First-principles data

Compound	Space group	System	Functional	Result	experimental value
CdHg2Cu2Te5 (cadmium mercury copper telluride)	No. 160	-	PBEsol	lowest q = 0 optical phonon frequency ν_opt (minus sign if imaginary) 15.90 cm-1	-
alpha-quartz germanium dioxide	-	under biaxial strain of +1.5% in the (0001) plane	SG4	lowest q = 0 optical phonon frequency ν_opt (minus sign if imaginary) 106.7 cm-1; average high-frequency dielectric constant 3.069; orientationally averaged refractive index in the long-wavelength limit 1.752; n_e − n_o 0.022	unstrained GeO2 (P42/mnm): electronic permittivity = 4.4 (along c); unstrained GeO2 (hexagonal, P3121): size of the birefringence = 0.04; unstrained GeO2 (quartz, P3121): refractive index = 1.735
ordered HfPTe0.5Se0.5	No. 44	-	r2SCAN	lowest q = 0 optical phonon frequency ν_opt (minus sign if imaginary) 99.21 cm-1	-
intermetallic ZrPt	No. 51	-	HSE06	lowest q = 0 optical phonon frequency ν_opt (minus sign if imaginary) 70.32 cm-1	-
ordered W0.375Mo0.625	No. 115	-	PET-OMAD-S (machine-learned potential)	lowest q = 0 optical phonon frequency ν_opt (minus sign if imaginary) 127.5 cm-1	-
KNa2As	R3m	-	PET-MAD-S 1.6 (machine-learned potential)	lowest q = 0 optical phonon frequency ν_opt (minus sign if imaginary) 68.71 cm-1	-
intermetallic Y3Rh2In	No. 123	-	PET-OMAD-S (machine-learned potential)	lowest q = 0 optical phonon frequency ν_opt (minus sign if imaginary) 61.17 cm-1	-
intermetallic BaAu2Sn2	No. 139	constrained to the BaAu2Ga2 lattice	r2SCAN	lowest q = 0 optical phonon frequency ν_opt (minus sign if imaginary) 47.72 cm-1	-
Sn6STe5	P-3m1	on the lattice of Pb6STe5	PBEsol	lowest q = 0 optical phonon frequency ν_opt (minus sign if imaginary) -64.36 cm-1	-
PbSn2Te3 (lead tin telluride)	No. 71	-	r2SCAN	lowest q = 0 optical phonon frequency ν_opt (minus sign if imaginary) -45.20 cm-1	-
Al3In3NP5	No. 156	at a pressure of 4.5 GPa	r2SCAN	lowest q = 0 optical phonon frequency ν_opt (minus sign if imaginary) 37.66 cm-1	-
ordered CaS0.75Se0.25	No. 123	-	r2SCAN	lowest q = 0 optical phonon frequency ν_opt (minus sign if imaginary) 76.61 cm-1; orientation-averaged phonon thermal conductivity at 300 K 13.61 W/(m K); lattice thermal conductivity perpendicular to the c axis at 300 K 15.83 W/(m K); κ_L,c(300 K) 9.171 W/(m K); orientation-averaged phonon thermal conductivity at 300 K for isotopically pure material 14.36 W/(m K)	-
N2S3O2	C2/c	at 6 GPa	r²SCAN+D3(BJ)	lowest q = 0 optical phonon frequency ν_opt (minus sign if imaginary) 57.73 cm-1	-
Hg2SSe2Zn	No. 36	-	Stillinger-Weber (force field)	lowest q = 0 optical phonon frequency ν_opt (minus sign if imaginary) 54.62 cm-1	-
Hg6S5Se	No. 12	-	HSE06	lowest q = 0 optical phonon frequency ν_opt (minus sign if imaginary) -205.9 cm-1	-
ordered GaP0.5As0.25Sb0.25	No. 156	-	PBEsol	lowest q = 0 optical phonon frequency ν_opt (minus sign if imaginary) 40.00 cm-1	-